Task: estimate the PET-OMat-S+D3(BJ) (machine-learned potential) result for the tetragonal KNaSmTaO₅(100) surface [P4/nmm] (thickness t = 11.3 Å).
Answer: γ_surf 1.03 J/m²

Task: estimate the HSE03 result for tetragonal SrLaCo₂O₅ [P4/mmm].
Answer: calculated Eg 0.00 eV

Q: What does SevenNet-l3i5 (machine-learned potential) give for trigonal Ru₃Ir₂Ni [P3m1]?
A: The wavenumber of the lowest-lying optical phonon at the Brillouin zone centre (negative if imaginary) is 48.00 cm^-1.

Task: estimate the WC result for a neutral Sc-on-Sn antisite defect in tetragonal MgSc₂Sn₂ [P4/mbm] (30-atom supercell).
Answer: mean density of states in a window of roughly ±0.4 eV centred on EF 0.683 states/eV per atom

Task: estimate the hybrid DFT (HSE06) result for a neutral Mg interstitial in Mg3RuRh2Sn3 [P-62m] (27-atom cell).
Answer: mean density of states in a window of roughly ±0.4 eV centred on EF 0.317 states/eV per atom

Task: estimate the MACE-MPA-0 (machine-learned potential) result for Co substituting for Ru in tetragonal RuRhNi₂Al₄ [P4/mmm] (1 out of 4).
Answer: substitution energy E_sub 0.45 eV

Q: What does DFT (r2SCAN) give for orthorhombic Y₄ZnGa₃ [Imm2]?
A: The atomic volume is 23.9 A^3/atom.

Q: What does HISS+SOC give for Bi substituting for Sn in monoclinic HfTaSn₂S₈ [C2/m] (1 out of 4)?
A: The mean density of states in a window of roughly ±0.4 eV centred on EF is 0.223 states/eV per atom.

Task: estimate the EAM (force field) result for orthorhombic Ti₃AlCu₁₂ [Fmm2].
Answer: GH 27.57 GPa, Young's modulus (Voigt–Reuss–Hill average) 73.98 GPa, highest phonon frequency at q = 0 for the cell used in the calculation 290.6 cm^-1, excess enthalpy over a mechanical mixture of Pmmn TiCu₃ and Pmmn AlCu₃ -1.143 meV atom⁻¹, Poisson's ratio (Hill) 0.342 and aggregate compressional wave velocity VP 3.991 km/s

Task: estimate the optB88-vdW result for a neutral Te-on-Bi antisite in Bi2Sb2Se3Te3 [C2/m] (30-atom cell, from the pure elements) (remark: doubtful: it includes the strain energy of another functional's geometry).
Answer: formation energy E_f 1.46 eV

Q: What does LDA (VWN) give for tetragonal NdRhSi₃ [I4mm]?
A: The mean density of states in a window of roughly ±0.2 eV centred on EF is 2.389 states/eV per atom, the electron spin polarization in an energy window around EF is 87.51 % and the largest on-site spin moment is 3.190 Bohr magnetons.

Task: estimate the hybrid DFT (HSE06) result for monoclinic Cu₂AlGaTe₄ [C2].
Answer: calculated Eg 1.58 eV
In the lab, Cu2AlGaTe4 (alloy, I-42d) shows a band gap of 1.45 eV (nanostructure).

Q: What does DFT (r2SCAN) give for tetragonal Ta₂Al [I4₁/amd]?
A: The cell length a is 3.971 Å and the cell length c is 26.04 Å.

Q: What does hybrid DFT (HSE06) give for the (001) surface of NaFeGe2O6 [C2/c] (10.5 Å film) (remark: not the ground state)?
A: The γ_surf is 1.15 J/m².

Q: What does hybrid DFT (HSE06) give for Zn substituting for Ga (site 3 of 4) in monoclinic Ga₄B₃As₇ [Cm] (1 out of 12) (remark: doubtful)?
A: The cell spin magnetic moment is 0.000 Bohr magnetons and the largest on-site spin moment is 0.000 Bohr magnetons.

Q: What does HSEsol give for Si substituting for Sb (next to 2 Sb and 4 Sn) in SnSb3 [Pmm2] (1 in 24) (remark: doubtful: the cells may differ in a second way, such as a distortion that only some of them made, so their differences needn't come from the stated change)?
A: The mean density of states in a window of roughly ±0.4 eV centred on EF is 0.374 states/eV per atom.

Task: estimate the HSE12s+SOC result for the (001) surface of LaRhSi2 [Cmcm] (4.2 Å film).
Answer: calculated Eg 0.00 eV
When bulk LaRhSi2 (oC16 (CeNiSi2 type), Cmcm) is measured, the band gap is 0 eV (a metal, no gap).

Task: estimate the DFT-PBEsol result for the tetragonal Fr₂SnI₄(100) surface [I4/mmm] (thickness t = 15.3 Å).
Answer: ionisation energy 4.63 eV

Q: What does hybrid DFT (HSE06) give for a neutral Fe-on-Al antisite defect (site 3 of 3) in tetragonal FeIr₄Al₃ [P4/mmm] (32-atom supercell, referenced to the pure elements) (remark: doubtful: it includes the strain energy of another functional's geometry)?
A: The formation energy E_f is 1.47 eV.

Q: What does DFT (r2SCAN) give for Mg substituting for Ti in B11 TiAu [P4/nmm] (1 in 16)?
A: The mean density of states in a window of roughly ±0.4 eV centred on EF is 0.620 states/eV per atom.

Q: What does r2SCAN+D3(BJ)-ATM give for a neutral native Hf interstitial in cubic HfAuAl [F4̄3m] (48-atom supercell) (remark: doubtful: the moment doesn't fit the electron count, so bands are partly filled on this k-mesh)?
A: The calculated largest spacing between adjacent energy levels near the Fermi level is 0.448 eV and the calculated energy gap between occupied and unoccupied states is 0.000 eV.

Task: estimate the DFT-PBEsol result for a neutral Pd-on-Ni antisite defect in trigonal CoPdNiSi₆ [P3m1] (36-atom supercell).
Answer: mean density of states in a window of roughly ±0.4 eV centred on EF 0.203 states/eV per atom

Task: estimate the HSE12s result for tetragonal Ni₅Cu [P4/mmm] (remark: doubtful: the cells may be in different spin or electronic states, so their differences needn't come from the stated change).
Answer: net magnetic moment μ 0.83 μ_B/atom

Task: estimate the hybrid DFT (HSE06) result for As substituting for Te in tetragonal BeCu₂SnTe₄ [I4̄] (1 out of 16).
Answer: calculated largest spacing between adjacent energy levels near the Fermi level 0.551 eV and calculated energy gap between occupied and unoccupied states 0.000 eV